Calculated properties

triclinic Cd$_{6}$Zn$_{4}$S$_{6}$TeSe$_{3}$ (P1, triclinic) / PBE (remark: doubtful: it includes the strain energy of another functional's geometry) / enthalpy of mixing ΔH$_{mix}$ from the Cm end members Cd$_{3}$Zn$_{2}$S$_{3}$Se$_{2}$ and Cd$_{3}$Zn$_{2}$S$_{3}$Te$_{2}$: 0.549 meV/atom
Ac2O2BrCl (P4mm), Se substituting for Cl, 1 in 4 / LDA (remark: doubtful: it includes the strain energy of another functional's geometry) / substitution energy E$_{sub}$: 3.41 eV
Ag (R-3m), (11-20) surface, 5.7 Å film / LDA / D(E) averaged from about 0.2 eV below to about 0.2 eV above E$_{F}$: 0.355 states/eV per atom
tetragonal ordered In$_{0.5}$Ga$_{0.5}$Bi (001) surface (P-4m2, tetragonal), 4.8 Å film / WC (remark: doubtful) / D(E) averaged from about 0.2 eV below to about 0.2 eV above E$_{F}$: 0.318 states/eV per atom
matlockite-type BaFCl (P4/nmm), (100) surface, 6.6 Å film / HSE06@PBE / calculated lowest direct band-gap energy E$_{dir}$: 5.953 eV
triclinic ordered Ga$_{0.25}$Al$_{0.75}$P (P1, triclinic), neutral Ga-on-P antisite defect (GaP) (site 2 of 4), 32-atom cell / r2SCAN / total magnetization of the cell: 1.999 μ_B / highest spin moment of any atom: 0.365 μ_B
α-Zr (11-20) surface (P6$_{3}$/mmc, hexagonal), 8.0 Å film / r2SCAN / D(E) averaged from about 0.4 eV below to about 0.4 eV above E$_{F}$: 1.184 states/eV per atom
trigonal BeZn$_{2}$SSe$_{2}$ (11-20) surface (P3m1, trigonal), 5.7 Å film / r2SCAN+D4 / VBM depth below vacuum: 6.17 eV
orthorhombic NiGe (Pnma, orthorhombic) / PBEsol / cell volume per atom: 13.1 A^3/atom [experiment: volume 13.40 Å³/atom (diffraction)]
monoclinic ordered Sn$_{0.2}$Si$_{0.8}$C (Cm, monoclinic), neutral C-site vacancy (VC) (site 4 of 5), 30-atom cell, from the pure elements / LDA (remark: doubtful: it includes the strain energy of another functional's geometry) / E$_{form}$: 4.60 eV
LaPd2As2 (I4/mmm), Cd substituting for Pd, 1 in 10 / r2SCAN / D(E) averaged from about 0.4 eV below to about 0.4 eV above E$_{F}$: 0.358 states/eV per atom
Cd4Te3Se (P-43m) / Stillinger-Weber (force field) / elastic Debye temperature θ$_{D}$: 202.2 K